DFT results

Formula	Space group	System	Theory	Remark	Result	experimental value
In7P4As3	R3m	Zn_In center (site 1 of 7), 1 out of 21	DFT-HSE06	-	calculated widest gap near the Fermi level 0.743 eV; calculated gap between filled and empty levels 0.000 eV	-
MgCoCrS4	Imma	neutral Cr_Co center, supercell of 28 atoms	DFT-HSE06	-	calculated widest gap near the Fermi level 1.826 eV; calculated gap between filled and empty levels 1.826 eV; net spin moment of the cell 15 μB; largest spin moment on one atom 2.919 μB	-
alpha-quartz GeO2	P3121	Cd_Ge center, 1 out of 9	DFT-HSE06	-	calculated widest gap near the Fermi level 2.422 eV; calculated gap between filled and empty levels 1.120 eV; net spin moment of the cell 2 μB; largest spin moment on one atom 0.727 μB	undoped GeO2 (hexagonal, quartz type, P3121): band gap 6.6 eV
Ga6NPAs4	Cm	neutral As_Ga center (site 4 of 6), supercell of 36 atoms	DFT-HSE06	-	calculated widest gap near the Fermi level 1.226 eV; calculated gap between filled and empty levels 1.226 eV	-
ordered AlP0.6Sb0.4	Imm2	neutral Sb_i center, supercell of 50 atoms	DFT-HSE06	-	calculated widest gap near the Fermi level 0.828 eV; calculated gap between filled and empty levels 0.000 eV	-
Mg6MnO8	Fm-3m	neutral O_i center, supercell of 30 atoms	DFT (LDA)	-	calculated widest gap near the Fermi level 1.418 eV; calculated gap between filled and empty levels 1.418 eV	-
rhombohedral BiFeO3	R3c	-	DD-RSH-CAM	-	calculated widest gap near the Fermi level 4.262 eV; calculated gap between filled and empty levels 4.262 eV; largest spin moment on one atom 4.334 μB	ordered moment 3.7 μB (perovskite, for Fe, neutron diffraction)
Sr3SiO	Pnma	Ge substituting for Si, 1 in 8	DFT-HSE06	-	calculated widest gap near the Fermi level 0.881 eV; calculated gap between filled and empty levels 0.881 eV	Sr3SiO (Pnma): optical gap 0.84 eV (from a Tauc plot for a direct gap, at room temperature, by diffuse reflectance, on a pressed powder)
Ca4PdO6	R-3c	-	DFT-HSE06	-	calculated widest gap near the Fermi level 3.574 eV; calculated gap between filled and empty levels 3.574 eV	-
tetragonal SrTiO3	I4/mcm	Rh_Sr center, 1 out of 8	N12	-	calculated widest gap near the Fermi level 0.395 eV; calculated gap between filled and empty levels 0.395 eV	undoped SrTiO3 (perovskite, I4/mcm): band gap 3.26 eV (single crystal, 3 K, optical absorption)
rhombohedral BaTiO3	-	Cd_Ti center, 1 out of 7	DD-r²SCANH	doubtful: the moment doesn't fit the electron count, so bands are partly filled on this k-mesh	calculated widest gap near the Fermi level 3.718 eV; calculated gap between filled and empty levels 0.000 eV; net spin moment of the cell 1.25 μB; largest spin moment on one atom 0.127 μB	undoped BaTiO3 (tetragonal, P4mm): band gap 3.2 eV (approximate)
K2P3	Fddd	neutral K_i center, supercell of 40 atoms	DFT-r2SCAN	-	calculated widest gap near the Fermi level 1.174 eV; calculated gap between filled and empty levels 0.000 eV	-
Rb2PoCl6	I4/m	Te substituting for Po, 1 in 4	DFT-HSE06	-	calculated widest gap near the Fermi level 3.628 eV; calculated gap between filled and empty levels 3.628 eV	-
Mg3NiO4	Pm-3m	Bi substituting for Ni, 1 in 8	DFT-HSE06	doubtful: the moment doesn't fit the electron count, so bands are partly filled on this k-mesh	calculated widest gap near the Fermi level 2.990 eV; calculated gap between filled and empty levels 0.000 eV; net spin moment of the cell 1.25 μB; largest spin moment on one atom 1.624 μB	-
AcHBrI	R3m	S_Br center, 1 out of 7	HSE06+SOC	-	calculated widest gap near the Fermi level 3.621 eV; net spin moment of the cell 0.948 μB; largest spin moment on one atom 0.444 μB; largest orbital moment on one atom, in size 0.008 μB	-
Ga2AlB2As5	R3m	Cd substituting for Ga (site 2 of 2), 1 in 6	DFT-HSE06	-	calculated widest gap near the Fermi level 0.511 eV; calculated gap between filled and empty levels 0.000 eV	-
Y3ScIn4N8	Cm	Ti substituting for In (site 3 of 4), 1 in 8	DFT-HSE06	-	calculated widest gap near the Fermi level 1.865 eV; calculated gap between filled and empty levels 0.000 eV	-
AcYTl2Se4	P2/m	neutral Tl_Ac center, supercell of 32 atoms	DFT-HSE06	-	calculated widest gap near the Fermi level 1.367 eV; calculated gap between filled and empty levels 0.263 eV	-
Ga7Te10	R32	Pd_Te center (site 5 of 5), 1 out of 20	DFT-HSE06	-	calculated widest gap near the Fermi level 1.125 eV; calculated gap between filled and empty levels 1.125 eV	-
K2AcLaS4	P2/m	Zr_La center, 1 out of 4	DD-PBE0	-	calculated widest gap near the Fermi level 2.692 eV; calculated gap between filled and empty levels 1.227 eV; net spin moment of the cell 1 μB; largest spin moment on one atom 0.560 μB	-
Ba3SrTa2O9	P-3m1	Al_Ta center, 1 out of 4	HISS	doubtful	calculated widest gap near the Fermi level 2.636 eV	-
Na2CdGeSe4	I-4	-	DD-r²SCANH	-	calculated widest gap near the Fermi level 3.203 eV; calculated gap between filled and empty levels 3.203 eV	-
ordered GaP0.75As0.25	I-42m	Ge_As center, 1 out of 4	r²SCAN+rVV10	-	calculated widest gap near the Fermi level 1.393 eV; calculated gap between filled and empty levels 0.000 eV	GaP0.75As0.25 (alloy, F-43m): band gap 2.12 eV (300 K, indirect, single-crystal epitaxial film, optical measurement)
KH2N	P21212	neutral H vacancy, 32-atom cell	DFT (LDA)	doubtful	calculated widest gap near the Fermi level 1.714 eV	-